| formula | space group | system | experiment | method | remark | result |
|---|---|---|---|---|---|---|
| Ti₉Fe₄Ir₃Bi₂ | No. 44 | - | - | r2SCAN | - | magnetic moment 0.00 μB per atom |
| orthorhombic copper metagermanate | - | - | CuGeO3 (dehydrated dioptase type, R-3): band gap = 3.47 eV (powder, 300 K, UV-VIS reflectance) | HSE06 | - | computed minimum direct band gap 3.95 eV |
| BeZnSi2As4 | I-4 | - | - | HSE06 | - | E_f -0.27 eV/atom |
| lanthanum pentaphosphide (LaP₅) | No. 11 | - | - | r2SCAN | - | ρ 3.71 g/cm3; decomposition energy ΔE_d (compound minus competing phases) -14 meV/atom; crystal binding energy relative to isolated atoms 4.17 eV/atom |
| ZnBe(CN₂)₂ | No. 24 | - | - | HSE06 | - | computed energy gap 5.14 eV |
| CaBiO(PO₄) | No. 14 | (010) face | - | r2SCAN | - | surface energy γ 0.64 J/m2 |
| BaAgSF | P4/nmm | - | - | r2SCAN | - | r2SCAN-calculated ε_inf 4.73 |
| LiNiSn | No. 62 | - | - | r2SCAN | - | mean atomic volume 16.9 Å³ per atom |
| pyrochlore Pb₂Ru₂O₇ | - | - | - | r2SCAN | - | site magnetic moment (max.) 0.95 Bohr magnetons; spontaneous magnetization 0.00 T; Fermi-level spin polarization magnitude 0.00 %; magnetic energy difference ΔE = E_other − E_FM (lowest-energy other order) -17 meV per magnetic atom |
| Rb₂TeCl₄ | No. 139 | - | - | r2SCAN+rVV10 | - | mean atomic volume 32.9 Å³ per atom |
| YPbSnGe (041) | No. 63 | - | - | r2SCAN | - | surface energy γ 0.50 J/m2 |
| Cs₃K₃Ba₄Ta₂O₁₂ | No. 12 | - | - | r2SCAN+rVV10 | - | modulus of elasticity in shear 32 GPa; Young modulus 82 GPa |
| Mg₂WO₆ | No. 15 | - | - | r2SCAN+U | the magnetic order is undecided | magnetic moment 0.00 μB per atom |
| Sc₁₂Co₆Sb | No. 204 | - | - | r2SCAN | - | modulus of elasticity in shear 40 GPa; Young modulus 103 GPa |
| zirconium digermanide (ZrGe₂) | No. 141 | - | - | r2SCAN | - | ρ 7.17 g/cm3; decomposition energy ΔE_d (compound minus competing phases) -42 meV/atom; crystal binding energy relative to isolated atoms 5.11 eV/atom; electronic DOS g(E_F) 0.26 per eV per atom |
| LuWN3 | C2/c | no spin | - | r2SCAN | - | ρ 9.44 g/cm3; crystal binding energy relative to isolated atoms 6.48 eV/atom |
| Li₃Eu₃Te₂O₁₂ garnet | - | - | - | r2SCAN | the magnetic order is undecided | site magnetic moment (max.) 6.01 Bohr magnetons; spontaneous magnetization 0.87 T; magnetic energy difference ΔE = E_other − E_FM (lowest-energy other order) 0.0 meV per magnetic atom |
| NaCa₃Mn₆O₁₆ | No. 8 | - | - | r2SCAN | - | E_f -2.34 eV/atom |
| ZrTeO₅ | No. 14 | - | - | r2SCAN | - | modulus of elasticity in shear 66 GPa; Young modulus 167 GPa |
| CaYGe₂ | No. 63 | isolated Ga impurity | - | r2SCAN | - | enthalpy of solution of Ga -0.75 eV; enthalpy of solution of Ga at saturation -0.19 eV; relaxation volume of the Ga solute 4.2 Å³; ΔH_sol(saturation) − ΔH_sol(elemental reference) 0.57 eV |
| Li₄MoO₅ | No. 2 | - | volume = 8.91 Å³/atom (diffraction) | r2SCAN+U | - | mean atomic volume 8.8 Å³ per atom |
| CsNa₄LiLu₈Y₂O₁₈ | No. 12 | - | - | r2SCAN | - | mean atomic volume 15.3 Å³ per atom |
| LuYAl₂O₆ | No. 26 | - | - | r2SCAN | - | computed energy gap 6.44 eV |
| PdGeTe3 | R-3m | - | - | r2SCAN+rVV10 | - | E_exfol 29.3 meV/Å^2; non-dispersion part of the exfoliation energy 10.4 meV/Å^2 |